Calculated properties

Q: What does optB86b-vdW give for Ce₂TiO₆ (No. 164) (remark: doubtful: it includes the strain energy of another functional's geometry)?
A: The enthalpy of formation is -3.4 eV per atom.

Task: estimate the r²SCAN result for Y₄SiO₈ (No. 12).
Answer: volume per atom 14 A^3/atom

Q: What does BLYP+D3(BJ) give for PNO2F6 (C2/m) (-1% biaxial strain in the (001) plane) (remark: doubtful)?
A: The hole effective mass (harmonic mean over directions) is 7.274 m₀.

Task: estimate the PBEsol result for CdPbSeTe (No. 129) (remark: doubtful).
Answer: refractive index at 589 nm 5.192

Q: What does WC give for Ag₃In₂ (No. 164)?
A: The enthalpy of formation is 0.0 eV per atom.

Q: What does SevenNet-0 (machine-learned potential) give for PtCo₄Ni₃ (No. 25)?
A: The G_H is 76.33 GPa, the VRH-averaged elastic modulus E is 205.2 GPa, the Hill-averaged Poisson ratio is 0.344, the aggregate compressional wave velocity V_P is 5.432 km/s, the polycrystalline transverse sound velocity is 2.650 km/s and the Debye characteristic temperature from elastic data is 391.6 K.

Q: What does HSE06 give for BaSn₂O₃ (No. 15)?
A: The volume per atom is 21 A^3/atom.

Task: estimate the LDA result for C₁₂H₈N₄O₂ (No. 12) (remark: doubtful: it includes the strain energy of another functional's geometry).
Answer: enthalpy of formation -0.1 eV per atom

Q: What does PBEsol give for Cu2CdSiS4 (Pmn21) (at 7.5 GPa)?
A: The energy at which optical absorption first reaches 10 per micrometre is 2.865 eV, the reflectance R at λ = 589 nm is 27.33 %, the refractive index at 589 nm is 3.188, the optical extinction coefficient at a wavelength of 589 nm is 0.096, the refractive index at 193 nm is 2.176 and the optical extinction coefficient at a wavelength of 193 nm is 1.762.

Task: estimate the r²SCAN+D3(BJ) result for C₆H₆FNO (No. 4).
Answer: calculated energy gap 3.8 eV

Q: What does WC give for NaCuBi₂O₂S₂ (No. 115)?
A: The CBM effective mass is 0.21 m₀.

Task: estimate the PBEsol result for TaWV2C4 (C2/m) (remark: without LO-TO splitting).
Answer: maximum zone-center phonon frequency (no LO-TO splitting) 720 cm-1

Q: What does HSE12 give for beta-O (No. 166) (remark: doubtful)?
A: The CBM effective mass is 2.82 m₀.

Task: estimate the PET-OMat-S+D3(BJ) (machine-learned potential) result for Cu₃Al₂GaSe₆ (No. 5).
Answer: volume per atom 20 A^3/atom

Q: What does r²SCAN give for Ca2LaYCu2Se6 (Pm)?
A: The volume per atom is 25 A^3/atom.

Q: What does r²SCAN give for FeCo₃Ni₃ (No. 176) (-2.4% equibiaxial strain in (0001))?
A: The volume per atom is 10 A^3/atom.

Task: estimate the HSE06 result for Sc₂SbS (No. 166) (at the lattice parameters of Sc₂BiS).
Answer: density of states N(E) averaged over approximately E_F ± 0.2 eV 0.382 states/eV per atom, Fermi-surface average of v_F 5.690 10⁵ m/s, G_H 50.73 GPa, VRH-averaged elastic modulus E 124.2 GPa, c11 132.7 GPa and c12 34.02 GPa

Task: estimate the r²SCAN result for CsCl-type FeSi (+1.5% equibiaxial strain in (111)).
Answer: a 2.742 Å, density ρ 6.763 g/cm^3, mean NN distance 2.330 Å, minimum first-shell distance around Fe 2.330 Å, longest Fe bond length in the first coordination shell 2.389 Å and strain perpendicular to the (111) plane -1.299 %
Experimentally, FeSi (Pm-3m) has a = 2.77 Å (film, X-ray diffraction). Experimentally, unstrained FeSi (cubic, P213) has a density of 6.1 g/cm³ (298 K).

Q: What does B1WC give for ordered GeSe₀.₅Te₀.₅ (No. 31) (+2.4% equibiaxial strain in (010))?
A: The calculated energy gap is 1.3 eV.

Q: What does HSE06 give for ScAgTe₂ (No. 156)?
A: The density ρ is 5.775 g/cm^3, the mean NN distance is 2.808 Å, the a is 4.256 Å, the c lattice constant is 7.480 Å and the average distance from the Te site to the atoms in its nearest-neighbour shell is 2.905 Å.

Task: estimate the BEEF-vdW result for Au₂SnBi (No. 187) (P6̄m2 ordering, 100% unlike pairs).
Answer: density of states N(E) averaged over approximately E_F ± 0.4 eV 0.437 states/eV per atom and relative energy vs. P3m1 ordering -0.246 meV per atom

Q: What does revTPSS give for ScP (P63/mmc)?
A: The calculated energy gap is 0.0 eV.
In the lab, ScP (Fm-3m) shows a band gap of 1.1 eV.

Task: estimate the PET-OMat-S (machine-learned potential) result for Fe₂Co₃Ga (No. 12).
Answer: enthalpy of formation -0.1 eV per atom

Q: What does PBEsol give for CsAu (Pm-3m) (at 2 GPa) (remark: without LO-TO splitting)?
A: The maximum zone-center phonon frequency (no LO-TO splitting) is 74 cm-1.